First-principles data

With r²SCAN, we obtain for Ba2ThS4 (space group I-42d) a mean atomic volume of 26.8 Å^3/atom.

With HSE06, we obtain for fergusonite YNbO4 (space group C2/c) a calculated smallest direct band-gap energy Eg,dir of 5.37 eV and a calculated SOC-corrected band gap of 5.23 eV. In experiments on it, the band gap is 4.55 eV (monoclinic fergusonite, powder, UV-vis diffuse reflectance) and the band gap is 4.1 eV (powder, absorption edge and luminescence excitation).

With r²SCAN, we obtain for the (011) surface of TaSi (space group Immm) a work function Φ of 4.61 eV.

With r²SCAN+rVV10, we obtain for the Au3(BN4O12)(NO2)4(NO3)12(101) surface (space group P-1) (remark: perhaps lowered by a distortion) a surface energy σ of 0.16 J m⁻².

Calculations on the BaCuSb2(111) surface (space group Cmcm) with r²SCAN+rVV10 yield a work function Φ of 3.47 eV.

With r²SCAN+rVV10, we obtain for AgZn2Al (space group R-3m) a modulus of rigidity (G) of 41 GPa and a Young's modulus E of 108 GPa.

With HSE06 with spin-orbit coupling where it matters, at 300 K, we obtain for AuPO4 (space group C2/c) a conduction-band DOS effective mass from HSE06 of 4.61 m₀.

With r²SCAN, we obtain for the NbPt(111) surface (space group Pmma) a work function Φ of 4.44 eV.

Calculations on the LiOs2O6(10-10) surface (space group P321) with BEEF-vdW, on RPBE's structures yield an energy of adsorption Ead of hydrogen at the BEEF-vdW level of -0.47 eV, an energy of adsorption Ead of sulfur at the BEEF-vdW level of 0.14 eV and a BEEF-vdW adsorption energy of H relative to that of S of -0.60 eV.

With r²SCAN, we obtain for the (102) surface of dicopper sulfide (Cu2S) (space group P43212) an ionisation energy of 4.58 eV.

With HSE06, as a correction to r²SCAN+rVV10, we obtain for the (010) surface of orthorhombic ZnGeN2 (space group Pna21) (against: GaN) an IP (HSE06) of 6.80 eV and an EA (HSE06) of 3.50 eV.

Calculations on the Ta2V3Mn(12-32) surface (space group R-3m) (without spin polarization) with PBEsol yield a surface energy σ of 3.49 J m⁻².